formula & space group & case & theory & calculated smallest direct gap [eV] & experiment \\
\hline
tetragonal Ag2ZnSnS4 (silver zinc tin sulfide) & I-4, No. 82 & - & PBE0@PBE & 2.315 & - \\
trigonal CTi3O8 & P3m1, No. 156 & - & r²SCAN & 3.245 & - \\
monoclinic In2Ga3Al3N8 & Cm, No. 8 & uniaxially strained by +1.5% along [001], zero transverse strain & LDA & 1.202 & - \\
orthorhombic CsAgO & Cmcm, No. 63 & - & PBE & 1.479 & - \\
hexagonal boron nitride & - & ε_biax = +1.5% in the (0001) plane, all other strains zero & GW (G₀W₀@PBE) & 4.726 & BN (hexagonal (layered), P63/mmc): smallest direct gap = 6.42 eV (film, 300 K, photocurrent excitation spectroscopy) \\
hexagonal AlTlS2 & P6_3/mmc, No. 194 & - & r²SCAN & 1.787 & - \\
trigonal W2SSeTe2 & P3m1, No. 156 & pressure: 1 GPa & HSE06@PBE & 1.535 & - \\
monoclinic InGaAl2AsP2Sb & Pm, No. 6 & sheared by +0.75% between the [001] and [010] axes & HSE06@PBE & 0.941 & - \\
gray selenium (Se) & - & +1% [0001] uniaxial strain & HSE06@PBE & 0.916 & unstrained Se (P3221): smallest direct gap = 1.95 eV (at an unstated temperature) \\
cubic RbF (rubidium fluoride) & Fm-3m, No. 225 & - & GW (G₀W₀@PBE) & 9.496 & band gap = 10.3 eV (NaCl structure) \\
tetragonal Ba2AlTaO6 (barium aluminum tantalate) & P4/mmm, No. 123 & (001) plane strained biaxially by -2% & PBEsol & 1.375 & - \\
GeBiSbS4 & R3m & - & revTPSS & 0.236 & - \\
trigonal Ga8As7P & P3m1, No. 156 & ε_biax = -2.4% in the (0001) plane, all other strains zero & HSE06@PBE & 1.658 & - \\
CuGaS2 & P63/mmc & - & LDA & 0.466 & CuGaS2 (chalcopyrite, I-42d): band gap = 2.4 eV (300 K) \\
monoclinic Si2CO6 & C2, No. 5 & - & PBE0@PBE & 9.417 & - \\
14H-silicon carbide & - & (10-10) plane strained biaxially by +0.5% & GFN1-xTB (tight binding) & 2.888 & unstrained SiC (cubic, F-43m): smallest direct gap = 6.0 eV (300 K) \\